Relaxed structures from a DFT study of Co on La's site in La2O3 (P-3m1)

They can include metastable forms and reference structures, such as a clean host or a free molecule. Learned potentials proposed many of the starting structures, and made any amorphous part.

A periodic cell (CoLa23O36, charge -2, net moment 2 μB), relaxed in HSE06:
60
Lattice="7.8705 0 -6.1266 -3.9353 6.8161 -6.1266 3.9353 6.8161 6.1266" pbc="T T T"
O 1.947 5.632 -8.312
O 5.931 5.736 -8.331
O 3.902 9.061 -7.877
La 1.914 7.903 -7.729
La 5.931 7.973 -7.665
La 3.965 4.522 -7.649
O 5.658 3.542 -6.309
O 3.938 6.64 -6.066
O -0.059 6.784 -6.117
O 6.059 10.202 -6.127
La 3.939 9.043 -4.725
La 3.933 2.224 -4.598
La 5.865 5.584 -4.645
La -1.978 5.733 -4.617
La 1.946 5.666 -4.649
La 7.878 9.06 -4.63
La -0.014 9.155 -4.649
La 5.963 12.493 -4.627
O 1.97 7.956 -4.054
O 3.965 11.317 -4.06
Co 8.604 2.699 -3.97
O 7.864 4.453 -3.962
O 5.892 7.909 -4.038
O -2.028 8.017 -4
O 7.921 11.337 -3.95
O 5.747 1.025 -3.933
O -0.031 4.522 -3.949
O 3.892 4.493 -3.941
O 3.934 9.061 -2.284
O 3.896 2.237 -2.15
O 1.927 5.706 -2.24
O 5.904 5.665 -2.222
O 9.779 5.703 -2.162
O 0.035 9.037 -2.228
O 7.842 9.034 -2.217
O 2.027 12.472 -2.221
O -0.009 2.267 -2.124
La 1.987 7.94 -1.568
La 5.888 7.926 -1.566
La 3.935 11.304 -1.567
La 1.92 1.096 -1.466
La -0.003 4.528 -1.473
La 3.892 4.533 -1.513
La 7.848 4.553 -1.527
La 9.837 7.97 -1.462
La -0.012 11.358 -1.522
O 0.035 13.326 -0.173
O 2.143 3.589 -0.117
O 3.928 6.853 -0.063
O 2.013 10.146 -0.057
O 5.768 3.515 0.044
O 0.042 6.769 0.011
O 7.807 6.83 -0.04
O 5.804 10.178 -0.039
La 1.947 5.652 1.53
La 5.918 5.674 1.493
La 3.923 9.084 1.514
O 3.939 4.595 2.19
O 1.982 7.944 2.199
O 5.867 7.946 2.195

A periodic cell (CoLa23O36, charge -3, net moment 1 μB), relaxed in HSE06 with forces of up to 0.13 eV/Å left:
60
Lattice="7.8705 0 -6.1266 -3.9353 6.8161 -6.1266 3.9353 6.8161 6.1266" pbc="T T T"
O 1.961 5.603 -8.342
O 5.949 5.807 -8.346
La 5.883 8.096 -7.793
La 3.991 4.528 -7.667
La 1.854 7.84 -7.665
O 3.803 9.021 -7.226
O 5.642 3.514 -6.303
O 0.019 6.7 -6.185
O 6.169 10.265 -6.114
O 3.901 6.419 -6.028
La 3.965 9.072 -4.768
La 5.848 5.58 -4.666
La 1.983 5.653 -4.66
La 7.9 9.069 -4.661
La 3.961 2.22 -4.563
La -1.94 5.718 -4.626
La 0.005 9.25 -4.635
La 5.993 12.517 -4.634
O -2.018 8.017 -4.156
O 5.897 7.917 -4.098
O 1.982 7.997 -4.127
O 3.981 11.338 -4.095
Co 8.733 2.751 -3.981
O 7.801 4.38 -3.961
O 7.96 11.36 -3.975
O 5.786 1.041 -3.858
O -0.018 4.525 -3.932
O 3.916 4.464 -3.899
O 1.936 5.76 -2.276
O 7.849 9.04 -2.262
O 3.953 9.071 -2.267
O 5.947 5.699 -2.249
O 0.081 9.043 -2.23
O 2.035 12.504 -2.196
O 3.896 2.226 -2.08
O 0.006 2.299 -2.102
O 9.732 5.764 -2.135
La 7.866 4.514 -1.567
La 5.908 7.942 -1.584
La 2.019 7.963 -1.579
La 3.936 11.312 -1.577
La 0.038 4.574 -1.481
La 3.914 4.572 -1.504
La 9.845 8.011 -1.454
La -0.049 11.388 -1.535
La 1.906 1.12 -1.432
O 2.132 3.717 -0.177
O 0.002 13.37 -0.187
O 3.99 6.897 -0.072
O 0.131 6.742 0.037
O 7.814 6.927 0
O 2.047 10.157 -0.039
O 5.825 10.176 -0.02
O 5.614 3.686 0.103
La 5.923 5.715 1.495
La 3.946 9.091 1.522
La 1.904 5.642 1.56
O 3.942 4.673 2.218
O 2.011 7.962 2.205
O 5.881 7.986 2.248

A periodic cell (CoLa23O36, charge -4), relaxed in HSE06 with forces of up to 0.11 eV/Å left:
60
Lattice="7.8705 0 -6.1266 -3.9353 6.8161 -6.1266 3.9353 6.8161 6.1266" pbc="T T T"
O 1.966 5.574 -8.365
O 5.937 5.802 -8.35
La 5.83 8.163 -7.89
La 3.989 4.523 -7.684
La 1.83 7.796 -7.643
O 3.754 8.962 -7.145
O 5.614 3.498 -6.296
O 0.051 6.628 -6.204
O 6.146 10.273 -6.13
O 3.855 6.356 -6.023
La 3.95 9.079 -4.756
La 5.854 5.576 -4.678
La 7.896 9.049 -4.691
La 1.983 5.649 -4.649
La -1.927 5.707 -4.627
La -0.051 9.306 -4.625
La 5.991 12.514 -4.65
La 3.961 2.22 -4.547
O -1.978 7.986 -4.194
O 5.892 7.91 -4.119
O 1.969 7.995 -4.124
O 3.982 11.346 -4.091
O 7.806 4.384 -4.001
O 7.958 11.352 -4.007
Co 8.925 2.845 -3.938
O -0.015 4.516 -3.911
O 3.926 4.46 -3.877
O 5.772 1.023 -3.839
O 5.955 5.696 -2.275
O 1.94 5.758 -2.263
O 7.839 9.045 -2.295
O 3.955 9.067 -2.269
O 0.103 9.066 -2.202
O 2.037 12.515 -2.171
O -0.006 2.304 -2.084
O 9.704 5.779 -2.103
O 3.894 2.222 -2.042
La 7.867 4.414 -1.656
La 5.91 7.933 -1.591
La 2.017 7.962 -1.58
La 3.932 11.309 -1.571
La -0.075 11.4 -1.554
La 0.036 4.586 -1.473
La 3.929 4.58 -1.498
La 9.823 8.018 -1.457
La 1.886 1.133 -1.4
O 2.116 3.702 -0.196
O -0.013 13.38 -0.189
O 4.041 6.918 -0.095
O 0.175 6.725 0.045
O 7.794 7.011 0.029
O 2.075 10.141 -0.023
O 5.819 10.168 -0.013
O 5.612 3.736 0.094
La 5.946 5.742 1.49
La 3.942 9.086 1.53
La 1.897 5.604 1.567
O 3.985 4.739 2.22
O 2.009 7.969 2.212
O 5.875 8.004 2.284

A periodic cell (CoLa23O36, charge +2, net moment 2 μB), relaxed in HSE06 with forces of up to 0.11 eV/Å left:
60
Lattice="7.8705 0 -6.1266 -3.9353 6.8161 -6.1266 3.9353 6.8161 6.1266" pbc="T T T"
O 5.902 5.846 -8.49
O 1.903 5.835 -8.34
O 3.934 9.021 -8.25
La 3.928 4.592 -7.664
La 1.859 7.971 -7.461
La 5.959 7.883 -7.435
O 5.666 3.778 -6.282
O 7.709 13.288 -6.235
O 2.047 3.469 -6.125
O 7.749 6.629 -6.076
O 4.008 6.849 -6.119
O -0.071 6.995 -6.072
O 1.993 10.139 -6.139
O 5.825 10.243 -6.141
La 3.918 2.38 -4.704
La -2.047 5.631 -4.721
La 5.889 5.605 -4.607
La 1.93 5.669 -4.555
La -0.007 9.138 -4.596
La 5.939 12.509 -4.622
La 3.946 9.075 -4.547
La 7.905 9.063 -4.55
O 6.301 1.527 -4.072
O -2.402 8.333 -4.082
O 7.897 3.879 -4.033
O -0.066 4.539 -4.021
O 5.914 7.934 -3.952
O 3.947 11.355 -3.951
Co 7.861 2.147 -3.862
O 3.905 4.581 -3.929
O 1.973 7.957 -3.941
O 7.847 11.326 -3.947
O 4.018 2.208 -2.323
O 9.73 5.612 -2.327
O -0.01 2.272 -2.178
O 1.897 5.681 -2.167
O 6.056 5.661 -2.189
O -0.058 8.978 -2.163
O 7.905 9.04 -2.168
O 2.011 12.56 -2.158
O 3.946 9.083 -2.105
La -0.116 4.546 -1.551
La 2.001 1.234 -1.532
La 3.955 4.542 -1.524
La 1.97 7.92 -1.536
La 5.939 7.94 -1.546
La 9.885 7.867 -1.549
La -0.008 11.351 -1.522
La 3.936 11.38 -1.547
La 7.918 4.566 -1.368
O 2.394 3.462 -0.112
O 3.922 6.71 0.001
O 8.057 6.801 0.049
O 1.907 10.296 0.022
La 2.052 5.59 1.426
La 3.925 9.086 1.488
La 5.925 5.729 1.569
O 1.994 7.883 2.096
O 5.922 8.011 2.102
O 3.997 4.556 2.205

A periodic cell (CoLa23O36, charge +2, net moment 4 μB), relaxed in HSE06:
60
Lattice="7.8705 0 -6.1266 -3.9353 6.8161 -6.1266 3.9353 6.8161 6.1266" pbc="T T T"
O 5.944 5.782 -8.412
O 1.87 5.799 -8.321
O 3.946 9.088 -8.117
La 3.917 4.579 -7.651
La 5.903 7.86 -7.47
La 1.93 7.96 -7.479
O 5.644 3.656 -6.306
O 2.018 3.445 -6.147
O 7.791 6.668 -6.083
O 3.972 6.797 -6.144
O -0.079 6.951 -6.077
O 1.933 10.185 -6.107
O 5.9 10.315 -6.098
La 4.002 2.335 -4.701
La 1.964 5.645 -4.564
La 5.918 5.599 -4.614
La -1.97 5.655 -4.629
La -0.079 9.104 -4.629
La 3.899 9.082 -4.558
La 7.868 9.102 -4.597
La 5.877 12.499 -4.564
O 6.394 1.361 -4.15
O 7.921 4.042 -4.075
O -2.413 8.156 -4.094
O -0.035 4.521 -3.998
O 1.939 7.949 -3.96
O 5.875 7.938 -3.996
O 7.855 11.389 -3.965
O 3.939 4.556 -3.938
O 3.914 11.362 -3.938
Co 7.895 2.27 -3.83
O 4.082 2.197 -2.33
O 9.788 5.666 -2.251
O 0.005 2.256 -2.182
O 1.926 5.677 -2.175
O 6.062 5.681 -2.201
O -0.093 9.001 -2.165
O 7.851 9.066 -2.22
O 3.911 9.081 -2.133
O 1.931 12.545 -2.137
La 2.05 1.241 -1.558
La 5.903 7.958 -1.56
La 9.818 7.974 -1.583
La -0.05 4.511 -1.503
La 3.978 4.534 -1.522
La 1.948 7.908 -1.539
La -0.028 11.261 -1.538
La 3.894 11.375 -1.514
La 7.928 4.599 -1.367
O 2.361 3.453 -0.17
O -0.037 13.452 -0.151
O 3.939 6.733 0.016
O 8.044 6.811 0.044
O 1.893 10.286 -0.021
La 2.012 5.623 1.468
La 3.953 9.068 1.494
La 5.87 5.709 1.568
O 1.97 7.924 2.105
O 5.952 7.998 2.114
O 3.946 4.519 2.225

A periodic cell (CoLa23O36, charge +4, net moment 2 μB), relaxed in HSE06 with forces of up to 0.13 eV/Å left:
60
Lattice="7.8705 0 -6.1266 -3.9353 6.8161 -6.1266 3.9353 6.8161 6.1266" pbc="T T T"
O 3.888 9.003 -8.63
O 5.865 5.702 -8.369
O 1.841 5.831 -8.444
La 3.849 4.596 -7.711
La 5.835 7.861 -7.553
La 1.968 7.936 -7.437
O 5.536 3.591 -6.258
O 3.906 6.906 -6.212
O 2.038 10.073 -6.158
O 7.718 6.709 -6.059
O 5.698 10.217 -6.093
O 2.058 3.504 -6.02
O 0.066 6.893 -6.039
O 7.733 0.279 -5.849
O 7.203 1.214 -5.099
La 3.848 2.417 -4.715
La -1.939 5.587 -4.584
La 5.915 5.636 -4.604
La 7.795 9.073 -4.626
La 5.715 12.37 -4.64
La 1.932 5.617 -4.462
La 0.081 9.018 -4.526
La 3.892 9.047 -4.496
Co 8.61 2.566 -4.227
O 7.983 4.208 -4.066
O 7.796 11.41 -4.118
O -0.044 4.514 -3.878
O 5.844 7.895 -3.928
O -2.077 8.071 -3.942
O 3.812 11.336 -3.875
O 3.954 4.636 -3.844
O 1.971 7.871 -3.793
O 7.775 9.116 -2.255
O 4.033 2.257 -2.249
O -0.053 2.208 -2.12
O 6.047 5.641 -2.135
O 9.816 5.662 -2.139
O -0.043 9.023 -2.082
O 3.923 9.081 -2.026
O 1.856 12.597 -2.014
O 1.947 5.53 -1.94
La 9.691 8.023 -1.554
La 2.026 1.236 -1.536
La 7.898 4.384 -1.511
La 4.071 4.556 -1.508
La 5.877 7.946 -1.524
La -0.015 11.245 -1.531
La 3.87 11.39 -1.473
La -0.14 4.473 -1.409
La 1.954 7.869 -1.418
O 1.956 10.312 0.04
O 3.968 6.71 0.083
O 8.062 6.996 0.212
O 1.763 3.109 0.392
La 2.038 5.694 1.54
La 5.853 5.763 1.601
La 3.897 9.085 1.559
O 1.9 7.936 2.119
O 3.958 4.485 2.208
O 5.892 8.015 2.188

A periodic cell (CoLa23O36, charge -4, net moment 2 μB), relaxed in HSE06 with forces of up to 0.12 eV/Å left:
60
Lattice="7.8705 0 -6.1266 -3.9353 6.8161 -6.1266 3.9353 6.8161 6.1266" pbc="T T T"
O 1.911 5.522 -8.332
O 6.051 5.788 -8.342
La 5.761 8.077 -7.861
La 1.924 7.801 -7.756
La 4.02 4.59 -7.712
O 3.756 9.109 -7.174
O 5.642 3.54 -6.305
O 0.044 6.67 -6.202
O 6.162 10.256 -6.093
O 3.916 6.45 -6.05
La 3.978 9.076 -4.764
La 5.852 5.568 -4.677
La 1.954 5.661 -4.69
La 7.896 9.021 -4.668
La 3.883 2.246 -4.584
La -1.979 5.749 -4.609
La 0.03 9.264 -4.642
La 6.054 12.491 -4.604
O -1.959 8.054 -4.292
O 5.895 7.905 -4.095
O 1.983 7.997 -4.139
O 3.966 11.337 -4.1
Co 8.736 2.743 -4.005
O -0.024 4.503 -3.958
O 8.005 11.262 -3.992
O 5.638 1.001 -3.941
O 7.779 4.352 -3.911
O 3.895 4.475 -3.925
O 5.912 5.706 -2.276
O 1.926 5.754 -2.303
O 3.936 9.055 -2.271
O 0.042 9.011 -2.236
O 7.847 9.042 -2.246
O 2.02 12.5 -2.16
O 3.896 2.233 -2.076
O 0.004 2.275 -2.065
O 9.727 5.763 -2.094
La 5.901 7.946 -1.582
La 1.994 7.958 -1.59
La 3.908 11.288 -1.564
La 0.055 4.56 -1.484
La 3.906 4.576 -1.517
La 7.824 4.573 -1.519
La -0.064 11.35 -1.513
La 1.931 1.109 -1.402
La 9.822 8.016 -1.431
O 2.137 3.737 -0.161
O 3.968 6.897 -0.061
O 7.705 6.907 -0.071
O 2.02 10.073 -0.073
O 0.001 13.322 -0.14
O 5.793 10.132 0.019
O 5.581 3.774 0.105
O 0.164 6.671 0.097
La 5.914 5.72 1.518
La 3.926 9.075 1.534
La 1.893 5.62 1.587
O 2.006 7.943 2.246
O 3.938 4.678 2.255
O 5.857 7.984 2.28

A periodic cell (CoLa23O36, charge +3, net moment 5 μB), relaxed in HSE06 with forces of up to 0.39 eV/Å left:
60
Lattice="7.8705 0 -6.1266 -3.9353 6.8161 -6.1266 3.9353 6.8161 6.1266" pbc="T T T"
O 3.86 8.974 -8.605
O 1.863 5.846 -8.44
O 5.862 5.714 -8.342
La 3.863 4.591 -7.678
La 5.821 7.894 -7.56
La 1.965 7.95 -7.428
O 5.525 3.647 -6.2
O 3.886 6.921 -6.17
O 7.858 0.107 -6.055
O 2.026 10.097 -6.14
O 5.716 10.216 -6.112
O 2.049 3.52 -6.008
O 7.746 6.732 -6.039
O 0.054 6.88 -6.043
O 7.235 1.143 -5.252
La 3.837 2.424 -4.685
La -1.987 5.632 -4.574
La 5.925 5.608 -4.596
La 7.819 9.05 -4.578
La 5.786 12.416 -4.65
La 1.924 5.641 -4.456
La 0.044 9.025 -4.503
La 3.908 9.07 -4.487
Co 8.447 2.406 -4.386
O 7.948 4.205 -4.067
O 7.801 11.363 -4.04
O -0.056 4.549 -3.878
O 5.851 7.9 -3.907
O -2.044 8.039 -3.902
O 3.856 11.359 -3.895
O 3.938 4.647 -3.822
O 1.964 7.901 -3.794
O 4.018 2.259 -2.237
O 7.81 9.085 -2.192
O -0.039 2.274 -2.137
O 6.032 5.641 -2.118
O 9.799 5.659 -2.14
O -0.036 9.043 -2.073
O 1.885 12.567 -2.079
O 3.935 9.103 -2.028
O 1.935 5.562 -1.942
La 7.895 4.359 -1.563
La 1.99 1.207 -1.54
La 4.051 4.565 -1.49
La 5.885 7.937 -1.512
La 9.773 8.009 -1.469
La -0.02 11.276 -1.516
La 3.889 11.411 -1.484
La -0.136 4.518 -1.416
La 1.967 7.895 -1.411
O 3.973 6.728 0.038
O 1.95 10.31 0.038
O 8.064 7.016 0.249
O 1.724 3.059 0.354
La 1.981 5.675 1.569
La 5.871 5.752 1.575
La 3.887 9.112 1.566
O 1.932 7.924 2.14
O 3.939 4.497 2.195
O 5.869 8.012 2.177

A periodic cell (CoLa23O36, charge +3, net moment 3 μB), relaxed in HSE06:
60
Lattice="7.8705 0 -6.1266 -3.9353 6.8161 -6.1266 3.9353 6.8161 6.1266" pbc="T T T"
O 3.826 8.958 -8.661
O 5.85 5.722 -8.357
O 1.864 5.856 -8.425
La 3.858 4.584 -7.679
La 5.814 7.892 -7.56
La 1.951 7.947 -7.411
O 5.517 3.678 -6.195
O 3.907 6.946 -6.175
O 2.052 10.099 -6.151
O 5.701 10.199 -6.152
O 7.846 0.061 -6.091
O 2.055 3.525 -6.003
O 7.738 6.723 -6.022
O 0.061 6.893 -6.031
O 7.231 1.045 -5.214
La 3.834 2.435 -4.679
La -2.009 5.621 -4.588
La 5.908 5.624 -4.609
La 7.833 9.041 -4.567
La 5.809 12.45 -4.64
La 0.05 9.033 -4.509
La 3.918 9.078 -4.486
La 1.905 5.645 -4.449
Co 8.51 2.457 -4.304
O 7.959 4.152 -4.11
O 7.797 11.349 -4.03
O -0.065 4.552 -3.883
O 5.856 7.909 -3.903
O -2.07 8.054 -3.929
O 3.866 11.367 -3.892
O 3.93 4.662 -3.821
O 1.97 7.91 -3.792
O 4.013 2.27 -2.22
O 9.781 5.646 -2.162
O 7.829 9.079 -2.181
O -0.056 2.279 -2.149
O 6.049 5.635 -2.136
O -0.041 9.033 -2.085
O 1.889 12.567 -2.076
O 3.941 9.105 -2.019
O 1.929 5.561 -1.931
La 7.898 4.351 -1.552
La 1.961 1.217 -1.513
La 4.06 4.579 -1.497
La 5.901 7.936 -1.514
La -0.021 11.277 -1.518
La 3.886 11.416 -1.485
La -0.147 4.512 -1.408
La 1.968 7.905 -1.412
La 9.793 7.993 -1.434
O 3.981 6.714 0.038
O 1.932 10.302 0.031
O 1.705 3.035 0.34
O 8.05 7.022 0.258
La 2.005 5.688 1.545
La 5.886 5.77 1.592
La 3.884 9.119 1.561
O 1.941 7.916 2.134
O 3.949 4.502 2.186
O 5.869 8.027 2.183

A periodic cell (CoLa23O36, charge +4, net moment 4 μB), relaxed in DD-RSH-CAM with forces of up to 0.25 eV/Å left:
60
Lattice="7.8705 0 -6.1266 -3.9353 6.8161 -6.1266 3.9353 6.8161 6.1266" pbc="T T T"
O 3.845 9.008 -8.476
O 5.856 5.742 -8.399
O 1.836 5.82 -8.45
La 3.857 4.628 -7.722
La 5.829 7.892 -7.564
La 1.965 7.922 -7.413
O 5.56 3.627 -6.272
O 3.905 6.881 -6.187
O 7.721 6.72 -6.076
O 1.951 10.073 -6.106
O 5.715 10.216 -6.086
O 2.052 3.511 -6.008
O 0.06 6.858 -6.032
O 7.757 0.3 -5.867
O 7.178 1.175 -5.115
La 3.842 2.42 -4.733
La -1.922 5.647 -4.606
La 5.94 5.631 -4.604
La 7.797 9.099 -4.615
La 5.695 12.355 -4.641
La 1.949 5.59 -4.462
La 0.131 9.004 -4.485
La 3.903 9.026 -4.485
Co 8.421 2.52 -4.17
O 7.799 11.434 -4.136
O 7.991 4.273 -4.038
O -2.039 8.146 -4.007
O -0.054 4.534 -3.871
O 5.86 7.903 -3.917
O 3.799 11.318 -3.895
O 3.969 4.626 -3.848
O 1.995 7.83 -3.771
O 4.051 2.225 -2.3
O 7.774 9.142 -2.243
O -0.028 2.23 -2.123
O 6.043 5.652 -2.106
O 9.834 5.693 -2.11
O -0.009 9.012 -2.058
O 1.85 12.569 -2.055
O 3.931 9.07 -2.032
O 1.949 5.474 -1.906
La 2.051 1.197 -1.623
La 7.91 4.411 -1.512
La -0.189 4.52 -1.458
La 4.09 4.53 -1.529
La 5.882 7.948 -1.528
La 9.696 8.054 -1.548
La -0.012 11.229 -1.52
La 3.863 11.374 -1.48
La 1.976 7.829 -1.4
O 1.989 10.324 0.037
O 3.935 6.705 0.089
O 8.098 7.02 0.193
O 1.847 3.003 0.296
La 2.013 5.735 1.593
La 5.813 5.719 1.579
La 3.889 9.103 1.556
O 1.898 7.96 2.14
O 5.885 7.991 2.14
O 3.917 4.478 2.226

A periodic cell (CoLa23O36, charge +2), relaxed in DD-RSH-CAM:
60
Lattice="7.8705 0 -6.1266 -3.9353 6.8161 -6.1266 3.9353 6.8161 6.1266" pbc="T T T"
O 5.905 5.827 -8.481
O 1.9 5.824 -8.318
O 3.938 9.088 -8.226
La 3.928 4.576 -7.659
La 5.931 7.872 -7.454
La 1.888 7.968 -7.455
O 5.646 3.783 -6.261
O 7.673 13.222 -6.261
O 2.076 3.442 -6.113
O 7.745 6.636 -6.074
O 4.012 6.852 -6.121
O -0.091 7.015 -6.073
O 1.964 10.14 -6.122
O 5.836 10.269 -6.122
La 3.942 2.384 -4.719
La -2.065 5.629 -4.719
La 5.877 5.626 -4.617
La -0.031 9.139 -4.618
La 5.965 12.499 -4.617
La 1.929 5.666 -4.544
La 3.937 9.088 -4.54
La 7.904 9.059 -4.544
O 6.456 1.477 -4.053
O 7.891 3.892 -4.058
O -2.539 8.259 -4.056
O -0.067 4.541 -4.03
O 5.901 7.946 -3.95
O 1.966 7.957 -3.951
O 3.943 11.359 -3.952
O 3.902 4.582 -3.925
O 7.857 11.311 -3.926
Co 7.872 2.271 -3.794
O 4.064 2.197 -2.354
O 9.711 5.606 -2.354
O 0.001 2.272 -2.183
O 1.897 5.679 -2.165
O 6.064 5.667 -2.191
O -0.09 8.957 -2.192
O 7.909 9.027 -2.166
O 2.003 12.56 -2.165
O 3.936 9.088 -2.108
La 2.031 1.242 -1.553
La -0.121 4.545 -1.552
La 9.9 7.845 -1.553
La 1.951 7.926 -1.557
La 5.935 7.949 -1.556
La 3.922 11.388 -1.558
La 3.969 4.535 -1.531
La -0.023 11.337 -1.531
La 7.928 4.606 -1.327
O 2.424 3.444 -0.133
O 3.915 6.704 0.013
O 1.883 10.3 0.012
O 8.09 6.797 0.053
La 2.063 5.618 1.408
La 3.937 9.087 1.491
La 5.912 5.722 1.583
O 2.006 7.893 2.096
O 5.936 8.012 2.098
O 3.987 4.555 2.203

A periodic cell (CoLa23O36, charge +2, net moment 6 μB), relaxed in DD-RSH-CAM:
60
Lattice="7.8705 0 -6.1266 -3.9353 6.8161 -6.1266 3.9353 6.8161 6.1266" pbc="T T T"
O 5.937 5.781 -8.429
O 1.859 5.799 -8.312
O 3.947 9.085 -8.142
La 3.913 4.584 -7.654
La 5.9 7.851 -7.473
La 1.925 7.968 -7.477
O 5.634 3.694 -6.294
O 3.982 6.809 -6.15
O 2.05 3.438 -6.131
O 7.768 6.647 -6.1
O -0.09 6.97 -6.087
O 1.947 10.162 -6.109
O 5.887 10.331 -6.101
La 3.998 2.347 -4.706
La 1.969 5.642 -4.555
La 5.931 5.592 -4.611
La -1.975 5.651 -4.639
La -0.08 9.095 -4.629
La 7.863 9.114 -4.591
La 5.867 12.507 -4.557
La 3.899 9.084 -4.55
O 6.407 1.37 -4.136
O 7.929 4.018 -4.066
O -2.414 8.16 -4.073
O -0.035 4.525 -4.009
O 5.878 7.945 -3.99
O 7.847 11.393 -3.965
O 3.941 4.566 -3.93
O 1.948 7.939 -3.948
O 3.904 11.364 -3.93
Co 7.9 2.261 -3.828
O 4.081 2.197 -2.344
O 9.799 5.665 -2.261
O -0.002 2.262 -2.192
O 1.925 5.667 -2.169
O 6.07 5.683 -2.19
O -0.087 8.992 -2.155
O 7.855 9.07 -2.222
O 3.912 9.078 -2.117
O 1.926 12.55 -2.138
La 2.054 1.25 -1.569
La 5.91 7.957 -1.574
La 9.815 7.96 -1.598
La -0.072 4.525 -1.519
La 3.985 4.526 -1.523
La 1.947 7.897 -1.548
La -0.02 11.249 -1.544
La 3.879 11.379 -1.523
La 7.94 4.598 -1.375
O 2.401 3.43 -0.162
O -0.051 13.479 -0.137
O 3.921 6.706 0.039
O 8.073 6.813 0.039
O 1.877 10.313 -0.015
La 2.02 5.611 1.463
La 3.948 9.07 1.499
La 5.861 5.708 1.579
O 1.962 7.921 2.093
O 5.944 7.997 2.105
O 3.95 4.512 2.227

A periodic cell (CoLa23O36, charge +1, net moment 5 μB), relaxed in DD-RSH-CAM:
60
Lattice="7.8705 0 -6.1266 -3.9353 6.8161 -6.1266 3.9353 6.8161 6.1266" pbc="T T T"
O 5.921 5.798 -8.441
O 1.896 5.809 -8.315
O 3.936 9.087 -8.097
La 3.93 4.564 -7.647
La 5.93 7.879 -7.489
La 1.891 7.968 -7.489
O 5.654 3.715 -6.273
O 7.733 13.26 -6.271
O 2.031 3.441 -6.147
O 7.775 6.642 -6.081
O 3.991 6.789 -6.115
O -0.102 6.984 -6.081
O 1.918 10.188 -6.116
O 5.9 10.279 -6.117
La 3.986 2.341 -4.675
La -2.051 5.689 -4.676
La 5.907 5.6 -4.607
La 1.949 5.663 -4.566
La -0.068 9.124 -4.61
La 3.937 9.087 -4.567
La 7.896 9.078 -4.566
La 5.97 12.538 -4.607
O 6.345 1.416 -4.036
O 7.893 4.021 -4.034
O -0.058 4.545 -4.023
O 5.9 7.941 -3.975
O 1.963 7.96 -3.976
O -2.431 8.194 -4.039
O 3.948 11.36 -3.978
O 3.917 4.558 -3.928
O 7.869 11.335 -3.928
Co 7.871 2.271 -3.785
O 4.027 2.199 -2.313
O 9.731 5.637 -2.312
O 0.002 2.272 -2.187
O 1.907 5.689 -2.189
O 6.052 5.68 -2.186
O -0.073 8.96 -2.19
O 7.896 9.031 -2.189
O 3.936 9.088 -2.155
O 2.007 12.545 -2.189
La 1.961 7.933 -1.559
La 5.925 7.955 -1.559
La 3.924 11.377 -1.561
La 2.006 1.211 -1.546
La -0.084 4.538 -1.547
La 3.957 4.541 -1.521
La 9.887 7.883 -1.546
La -0.012 11.343 -1.521
La 7.924 4.603 -1.364
O 2.361 3.476 -0.143
O 3.936 6.746 -0.022
O 8.072 6.824 0.047
O 1.908 10.258 -0.024
La 2.002 5.601 1.452
La 3.937 9.087 1.488
La 5.9 5.706 1.56
O 1.997 7.899 2.105
O 5.935 8.001 2.105
O 3.959 4.553 2.199

A periodic cell (CoLa23O36, net moment 4 μB), relaxed in DD-RSH-CAM with forces of up to 0.17 eV/Å left:
60
Lattice="7.8705 0 -6.1266 -3.9353 6.8161 -6.1266 3.9353 6.8161 6.1266" pbc="T T T"
O 5.921 5.766 -8.385
O 1.902 5.778 -8.319
O 3.92 9.083 -8.065
La 3.932 4.553 -7.645
La 5.896 7.917 -7.56
La 1.924 7.964 -7.523
O 5.654 3.641 -6.27
O 1.992 3.433 -6.165
O 7.826 6.634 -6.064
O 3.942 6.756 -6.117
O -0.111 6.948 -6.08
O 5.931 10.279 -6.112
La 4.005 2.302 -4.648
La 5.929 5.582 -4.614
La 1.962 5.669 -4.579
La -2.037 5.759 -4.632
La -0.108 9.116 -4.598
La 3.933 9.088 -4.608
La 7.888 9.079 -4.586
La 5.97 12.545 -4.615
O 6.279 1.352 -3.997
O 7.91 4.129 -3.981
O -0.047 4.555 -4.006
O 5.895 7.931 -4.003
O 1.951 7.97 -3.997
O -2.309 8.15 -3.969
O 3.951 11.361 -3.996
Co 7.829 2.266 -3.875
O 3.925 4.544 -3.928
O 7.882 11.344 -3.935
O 4.009 2.204 -2.276
O 9.757 5.657 -2.258
O 0.001 2.275 -2.174
O 1.926 5.699 -2.201
O 6.03 5.687 -2.194
O -0.051 8.986 -2.17
O 7.879 9.038 -2.206
O 3.939 9.089 -2.201
O 2.006 12.528 -2.203
La 1.974 7.946 -1.559
La 5.907 7.955 -1.566
La 3.923 11.363 -1.561
La 1.991 1.187 -1.535
La -0.047 4.54 -1.535
La 3.953 4.538 -1.515
La 9.872 7.912 -1.53
La -0.001 11.355 -1.514
La 7.908 4.558 -1.428
O 2.305 3.495 -0.156
O 3.971 6.791 -0.057
O 1.947 10.21 -0.059
O -0.075 13.299 -0.142
O 5.844 3.426 0.001
O 8.048 6.868 0.066
La 1.946 5.589 1.491
La 5.897 5.697 1.541
La 3.934 9.094 1.499
O 1.99 7.908 2.119
O 5.925 7.993 2.123
O 3.944 4.556 2.2
